Computed values

crystal, space group, system, functional, result, lab value
La₂O₂(SO₄), No. 15, -, HSE06, volume per atom 13.8 Å³ per atom, -
Hg₃AsS₄Br, No. 186, geometry: r2SCAN, "G₀W₀@r2SCAN, plus r2SCAN's shift by spin-orbit coupling", calculated bandgap 2.66 eV, band gap 2.43 eV (optical absorption)
PtPb, P63/mmc, -, rVV10, heat of formation -0.21 eV/atom, formation enthalpy -69.39 kJ/mol (high-temperature direct synthesis calorimetry)
Rb₄Ge(P₂Se₆)₂, No. 29, -, r2SCAN0, calculated E_g^dir 3.37 eV, -
TlHgCl3, Pnma, -, "r2SCAN+rVV10, corrected for spin-orbit coupling", heat of formation -0.98 eV/atom, -
filled skutterudite LaFe₄Sb₁₂, -, -, RPBE, unit cell dimension a 9.261 Å, a = 9.139 Å
CdIn2S4, Fd-3m, -, MS2, unit cell dimension a 10.897 Å, a = 10.82 Å
Tl₂Hg₃Te₄, No. 15, structure from r2SCAN with the rVV10 vdW correction, evGW0, calculated bandgap 1.49 eV, optical gap 0.9 eV (at an unstated temperature)